Computed values

NbRu5Si4 in P4/mmm, #123 / r²SCAN / volume: 13.0 Å³ per atom
Nb4AlSiN2 in P-6m2, #187 / PET-MAD-S 1.6 (machine-learned potential) / elastic constant C44: 146.6 GPa / Poisson's ratio (Hill average): 0.278 / longitudinal speed of sound in a polycrystal: 6.981 km/s / transverse speed of sound in a polycrystal: 3.873 km/s / elastic Debye temperature: 536.8 K
KTlPb2Cl6 in R3, #146, +1% biaxial strain in the (10-10) plane / GGA-PBEsol / volume: 32.9 Å³ per atom
Sr2LaNi in P4mm, #99 / DFT-LDA / density of states within about 0.2 eV of the Fermi level: 0.974 states/eV per atom / mean Fermi velocity: 2.465 10⁵ m/s
W3SnSe4Te4 in Pmm2, #25 / rev-vdW-DF2 (remark: doubtful: it includes the strain energy of another functional's geometry) / formation energy: -0.04 eV per atom
zinc-blende CdTe in F-43m, -0.5% uniaxial strain along [111] / r²SCAN / volume: 35.2 Å³ per atom; vs experiment: unstrained CdTe (F-43m): volume = 34.01 Å³/atom (diffraction)
NaTaN2 in R-3m, #166 / GGA-PBEsol (remark: doubtful) / hole mass (harmonic mean over directions): 0.343 m_e
Lu4Te3SeS3 in C2, #5 / r²SCAN / formation energy: -1.84 eV per atom
palmierite-type Ba3V2O8, -1.5% uniaxial strain along [1-100] / r2SCAN+D3(BJ)-ATM+SOC / computed band gap: 4.19 eV; vs experiment: unstrained Ba3V2O8 (R-3m): band gap = 3.57 eV (powder, UV-vis diffuse reflectance)
CaRh2O6 in P-31m, #162 / GGA-PBEsol / formation energy: -1.24 eV per atom
Sn2PbSi5 in P-42m, #111, -1.5% uniaxial strain along [001] / GGA-PBEsol / lowest optical phonon at the zone centre (negative if imaginary): 50.04 cm⁻¹
Ti4PAsBiSb in P2/m, #10, +3% biaxial strain in the (001) plane / GGA-PBEsol / lowest optical phonon at the zone centre (negative if imaginary): 54.97 cm⁻¹
L11 PtPd in R-3m, #166 / TPSS / formation energy: -0.04 eV per atom
Mg2Sr in Fd-3m, #227 / GGA-PBEsol / volume: 30.5 Å³ per atom; vs experiment: Mg2Sr (P63/mmc): volume = 31.40 Å³/atom (diffraction)
Ti3AlC in Pm-3m, +2.4% biaxial strain in the (001) plane, other dimensions held / r²SCAN (remark: without LO-TO splitting) / highest zone-center phonon: 684 cm⁻¹
MoRu2Ni in P4/mmm, #123 / GGA-PBEsol (remark: without LO-TO splitting) / highest zone-center phonon: 223 cm⁻¹
Pb4CdTe2Se3 in Cm, #8 / HSE / computed band gap: 1.03 eV
Hf4RhGa in P4/mmm, #123 / SG4 / density of states within about 0.2 eV of the Fermi level: 0.578 states/eV per atom
Ca2AlAsO6 in Fm-3m, #225 / HSE / computed smallest direct gap: 4.081 eV
In5GaP4As2 in P3m1, #156 / r²SCAN / lowest optical phonon at the zone centre (negative if imaginary): 32.49 cm⁻¹ / mean lattice thermal conductivity at 300 K: 20.91 W/(m K) / lattice thermal conductivity across the c axis at 300 K: 22.85 W/(m K) / mean lattice thermal conductivity at 300 K with a single isotope of each element: 21.00 W/(m K)
Sn2GePb5 in R3m, #160 / DFT-LDA (remark: doubtful: it includes the strain energy of another functional's geometry) / formation energy: 0.26 eV per atom
MnHfBr6 in R-3, #148, on the lattice of MnPtBr6 / r²SCAN / computed band gap: 2.64 eV
ferroelectric orthorhombic HfO2, at 5 GPa / DFT-LDA / computed band gap: 4.37 eV; vs experiment: HfO2 (amorphous) at ambient pressure: band gap = 5.7 eV (electron energy loss spectroscopy)
BaRuIrGe2 in I-4m2, #119 / r²SCAN / computed band gap: 0.00 eV
MgAgCl3 in P-31m / GGA-PBEsol / volume: 22.5 Å³ per atom
Ba2YAg5S6 in C2/m, #12, +1% biaxial strain in the (010) plane / HSE / computed band gap: 2.07 eV
Heusler TaCo2Ga, -3.6% biaxial strain in the (001) plane, other dimensions held / WC / density of states within about 0.2 eV of the Fermi level: 0.574 states/eV per atom / mean Fermi velocity: 2.619 10⁵ m/s / spin polarisation near the Fermi level: 1.22 % / largest spin moment on one atom: 0.865 μB
B2 CoFe in Pm-3m, #221 / rev-vdW-DF2 / density of states within about 0.2 eV of the Fermi level: 0.875 states/eV per atom / mean Fermi velocity: 3.453 10⁵ m/s / spin polarisation near the Fermi level: -62.94 % / largest spin moment on one atom: 2.718 μB; vs experiment: ordered moment = 2.8 μB (for Fe, ordered alloy, approximate, neutron diffraction and magnetization)
Mn2FeCoHfZrSi4 in P2, #3 / GGA-PBEsol / energy of mixing from Mn2Fe2HfZrSi4 and Mn2Co2HfZrSi4 in the C222 structure: 0.015 meV/atom / Poisson's ratio (Hill average): 0.305 / longitudinal speed of sound in a polycrystal: 6.374 km/s / transverse speed of sound in a polycrystal: 3.378 km/s / elastic Debye temperature: 471.2 K
Pb2MgSnTe4 in R3m, +2% biaxial strain in the (11-20) plane / HSE / strain normal to the (11-20) plane: -1.709 %
Cd6S2SeTe3 in P3m1, #156 / r2SCAN+D3(BJ) / hole mass (harmonic mean over directions): 0.267 m_e
CaRu2BGe2 in P4/mmm, #123 / r²SCAN / resistivity times mean free path, ρλ (along c): 16.80 10⁻¹⁶ Ω m²